DFT results

FeTaO4 (#22) was studied in HISS, where its net magnetization equals 0.00 μ_B/atom.

Within hybrid DFT (HSE06), CaMnF6 (#148) (+1.5% biaxial strain in the (0001) plane) (remark: doubtful: two programs disagree under PBEsol) is found to have a volume of 16.0 A^3/atom.

Within PET-OMat-S (machine-learned potential), Al2B2N2SbAs (Cm) is found to have an E_f of -0.35 eV/atom.

Ag2S (#63) was studied in DFT (r2SCAN), where its unit-cell edge length b equals 6.987 Å, its unit-cell parameter c equals 7.395 Å, its crystallographic density D_x equals 6.713 g/cm^3 and its ⟨d_NN⟩ equals 2.443 Å. As measured, Ag2S (α, monoclinic, P21/c) has a density of 7.23 g/cm³.

Within hybrid DFT (HSE06), Ca2AgY (#99) is found to have an electronic DOS in a window of about ±0.2 eV centered on the Fermi energy of 0.956 states/eV per atom and an average band velocity magnitude at E_F of 3.005 10⁵ m/s.

Rb6Te2SeS (#143) was studied in PET-MAD-S 1.6 (machine-learned potential), where its bulk modulus B_0 equals 15 GPa.

Within PBEsol+DMFT, TiAg3 (#194) (-1% biaxial strain in the (0001) plane) is found to have a calculated energy gap of 0.00 eV.

Within DFT-PBEsol, GaAl4BAs6 (#8) is found to have an average electron effective mass of 0.13 m_0.

Within DFT-PBEsol, MoPt2-type WPt2 (-0.75% uniaxial strain along [100]) is found to have a lowest optical phonon frequency at Γ (imaginary shown as negative) of 111.7 cm-1.

NaGaO2 (#122) (-3% biaxial strain in the (100) plane, other dimensions held) was studied in DFT-PBEsol (remark: without LO-TO splitting), where its ω_max(Γ) equals 733 cm-1.

Within r2SCAN+D3(BJ), Pd2Si (#71) is found to have a volume of 13.7 A^3/atom. Experimentally, Pd2Si (P-62m) has a volume of 13.94 Å³/atom (diffraction).

CaScPt2Al (#119) was studied in rev-vdW-DF2, where its electronic DOS in a window of about ±0.2 eV centered on the Fermi energy equals 0.545 states/eV per atom.

LaTaNbIr2 (#119) was studied in DFT (r2SCAN), where its volume equals 21.3 A^3/atom.

InB2N3 (P3m1) was studied in SevenNet-l3i5 (machine-learned potential), where its E_f equals -0.09 eV/atom.

Within hybrid DFT (HSE06), TaZr2W3C3 (#156) is found to have an electronic DOS in a window of about ±0.2 eV centered on the Fermi energy of 0.345 states/eV per atom.

BeAg2TiSe4 (#82) (at 3 GPa) was studied in SevenNet-0 (machine-learned potential), where its volume equals 22.8 A^3/atom.

Ta2Mo2CN3 (Pmm2) was studied in MACE-MPA-0 (machine-learned potential), where its volume equals 10.6 A^3/atom.

LiYRhP (#216) was studied in DFT (LDA), where its direction-averaged hole mass m_h (harmonic mean) equals 0.329 m_0.

LiInTe2 (#166) was studied in DFT-PBEsol, where its bulk modulus B_0 equals 34 GPa.

VCo3Al2 (#123) (-1.2% uniaxial strain along [001]) was studied in LDA (VWN), where its net magnetization equals 0.28 μ_B/atom.

Within DFT (r2SCAN), Pb3GeO4 (#107) (remark: without LO-TO splitting) is found to have an ω_max(Γ) of 519 cm-1.

InAuI2 (C2/m) was studied in DFT (r2SCAN), where its average electron effective mass equals 0.42 m_0.

Al2CO (#115) (+1% biaxial strain in the (001) plane) was studied in DFT (r2SCAN), where its strain-induced change in total energy equals 1.615 meV atom⁻¹ and its average in-plane stress (tensile positive) equals 2.405 GPa.

Within GW (G₀W₀@HSE06), Ga2TeS5 (#1) is found to have a calculated energy gap of 3.17 eV.